Simulation summary

## Ir3Nb (space group P6_3/mmc)
r2SCAN meta-GGA results
volume: 15 Å³ per atom
lab value: Ir3Nb (Pm-3m): volume 14.72 Å³/atom (diffraction)

## AlN (space group F-43m)
HSE06 hybrid DFT results
calculated band gap: 4.6 eV
lab value: band gap 5.34 eV (zincblende)

## ClCrS, atomically thin sheet, parallel-stacked bilayer, Cl on top of Cl
DFT-LDA results
remark: doubtful
ionization potential: 6.3 eV

## ordered Ta0.5Nb0.5N (space group Pbcm), superlattice with 2/2 periodicity
HISS results
volume: 10 Å³ per atom

## ordered Mg0.5Zn0.5O (space group P3m1), superlattice with 3/3 periodicity
HSE06 hybrid DFT results
bulk modulus: 135 GPa

## ordered Co2FeAl0.5Ga0.5 (space group P4/mmm), superlattice with 1/1 periodicity
DFT-LDA results
volume: 11 Å³ per atom

## Au4LaSn4Sr (space group P4mm), superlattice with 1/1 periodicity
rev-vdW-DF2 results
remark: doubtful: it includes the strain energy of another functional's geometry
energy of formation: -0.6 eV per atom

## Ag3InSb (space group Pmmn)
r2SCAN meta-GGA results
volume: 21 Å³ per atom

## β-cristobalite-type GeO2 (space group I-42d)
LAK results
remark: doubtful
hole mass (harmonic mean over directions): 3.066 m_e

## AgIn4LiSn2Sr2 (space group Amm2), superlattice with 1/1 periodicity
PET-OMat-S (machine-learned potential) results
shear modulus (Hill average): 17.77 GPa
Young's modulus (Hill average): 45.64 GPa
Poisson's ratio (Hill average): 0.284
longitudinal speed of sound in a polycrystal: 3.147 km/s
transverse speed of sound in a polycrystal: 1.728 km/s
elastic Debye temperature: 189.9 K

## HfS2Se2V (space group P-3m1), superlattice with 2/2 periodicity
DFT-LDA results
remark: doubtful: it includes the strain energy of another functional's geometry
energy of formation: -1.0 eV per atom

## Al2Ni3Ta (space group P4/mmm)
DFT (PBEsol) results
calculated band gap: 0.0 eV